{"compound": "MgFeF6", "space_group": "No. 148", "method": "PBEsol", "remark": "doubtful: two programs disagree under PBEsol", "cell volume per atom [Å³/atom]": 13}
{"compound": "TiRh2Al", "space_group": "No. 139", "method": "r2SCAN", "remark": "doubtful", "in-plane Drude plasma frequency [eV]": 1.635}
{"compound": "alpha-arsenic tritelluride", "space_group": "No. 12", "system": "biaxially strained by +2% in the (001) plane, cell otherwise fixed", "method": "PET-MAD-S 1.6+D3(BJ) (machine-learned potential)", "E(ε) − E(0) [meV per atom]": 3.747, "average of the two in-plane principal stresses (tension taken as positive) [GPa]": 0.973}
{"compound": "ordered In2Sb0.5P0.5Bi", "space_group": "No. 82", "system": "biaxial ε∥ = +2%, (001) plane", "method": "r2SCAN", "cell volume per atom [Å³/atom]": 35}
{"compound": "MgAl2O4", "space_group": "Imma", "method": "GAM", "cell volume per atom [Å³/atom]": 10, "lab value": "MgAl2O4 (Fd-3m): volume 9.42 Å³/atom (diffraction)"}
{"compound": "ordered Hf0.5Zr2.5Rh2Cu", "space_group": "No. 107", "method": "PBEsol", "cell volume per atom [Å³/atom]": 17}
{"compound": "TlCl2Br", "space_group": "No. 8", "system": "at 3 GPa", "method": "PBEsol+D3(BJ)", "cell volume per atom [Å³/atom]": 24}
{"compound": "Mg4RhCu3", "space_group": "No. 123", "method": "PBEsol", "bulk elastic modulus [GPa]": 87}
{"compound": "Sr2CoAuP2", "space_group": "No. 187", "method": "HISS", "remark": "doubtful", "net magnetization [μB per atom]": 0.3}
{"compound": "B4Al2PSb5", "space_group": "No. 156", "method": "PBEsol", "remark": "without LO-TO splitting", "highest optical phonon frequency at Γ [1/cm]": 655}
{"compound": "NaBeP", "space_group": "No. 129", "method": "HSE06", "heat of formation [eV/atom]": -0.5}
{"compound": "TaS (tantalum monosulfide)", "space_group": "No. 187", "method": "PET-OMAD-S (machine-learned potential)", "elastic constant C44 [GPa]": 128.2, "VRH Poisson's ratio": 0.332, "polycrystalline longitudinal sound velocity [km s⁻¹]": 5.007, "transverse sound velocity vt of the polycrystalline aggregate [km s⁻¹]": 2.511, "Debye temperature from elastic constants [K]": 339.9}
{"compound": "Zr2Cd", "space_group": "No. 139", "method": "PBEsol", "intrinsic resistivity at 300 K [micro-ohm cm]": 28}
{"compound": "Ti2PtNiGe2", "space_group": "P-4m2", "method": "PBEsol", "lowest Γ-point phonon frequency excluding acoustic modes (imaginary reported as negative) [1/cm]": 133.1, "average lattice thermal conductivity at 300 K [W/(m·K)]": 15.94, "κ_lat ⊥ c at 300 K [W/(m·K)]": 16.98, "c-axis lattice thermal conductivity at 300 K [W/(m·K)]": 13.85, "isotopically pure lattice thermal conductivity κ_pure at 300 K, averaged over x, y and z [W/(m·K)]": 16.75}
{"compound": "Ta2Si (ditantalum silicide)", "space_group": "No. 140", "system": "[100] axis strained uniaxially by -1.2%", "method": "OFR2", "cell volume per atom [Å³/atom]": 16}
{"compound": "ordered Ga0.75Al0.25Sb0.25P0.75", "space_group": "No. 6", "method": "r2SCAN+rVV10", "cell volume per atom [Å³/atom]": 22}
{"compound": "Mo2BGe", "space_group": "No. 194", "method": "PBEsol", "elastic constant C33 [GPa]": 301.5, "elastic constant C44 [GPa]": 196.4, "VRH Poisson's ratio": 0.297, "polycrystalline longitudinal sound velocity [km s⁻¹]": 6.520, "transverse sound velocity vt of the polycrystalline aggregate [km s⁻¹]": 3.502, "Debye temperature from elastic constants [K]": 491.4}
{"compound": "MgSc2O4", "space_group": "No. 227", "method": "r2SCAN", "density [g cm⁻³]": 3.539, "nearest-neighbor distance averaged over all atoms [angstrom]": 2.052, "lattice constant a [angstrom]": 8.746, "mean distance between the magnesium site and the 4 closest atoms [angstrom]": 2.027}
{"compound": "ordered CdS0.25Se0.75", "space_group": "No. 115", "method": "PET-OMAD-S (machine-learned potential)", "bulk elastic modulus [GPa]": 53}
{"compound": "ZrSi2C3", "space_group": "P3m1", "method": "optB88-vdW", "heat of formation [eV/atom]": -0.1}
{"compound": "PbHg2ZnTe4", "space_group": "No. 156", "method": "LDA", "heat of formation [eV/atom]": -0.1}
{"compound": "GaAl2N2P", "space_group": "No. 4", "method": "PBEsol", "transverse sound velocity vt of the polycrystalline aggregate [km s⁻¹]": 4.559, "Debye temperature from elastic constants [K]": 637.6}
{"compound": "Li2Hg2PSb", "space_group": "R3m", "method": "PBEsol", "lowest Γ-point phonon frequency excluding acoustic modes (imaginary reported as negative) [1/cm]": 28.23}
{"compound": "TiGaAl2", "space_group": "I4/mmm", "method": "PBEsol", "N(E) within ~0.2 eV of EF [states/eV per atom]": 0.395, "average Fermi velocity [10⁵ m/s]": 5.179, "arithmetic mean of the Voigt and Reuss shear moduli [GPa]": 88.04, "Young's modulus (Voigt–Reuss–Hill average) [GPa]": 209.5, "elastic constant C11 [GPa]": 201.6, "elastic constant C12 [GPa]": 101.5}